Computed values

triclinic chromium niobate (space group #2); HSEsol; total magnetic moment per atom: 0.00 μB per atom
rhombohedral Bi$_2$TeSe$_2$ (space group #160); HSE06 hybrid DFT; theoretical minimum direct band gap: 1.02 eV [lab value: Bi2TeSe2 (alloy, R-3m): band gap = 0.25 eV (ARPES at 10-80 K)]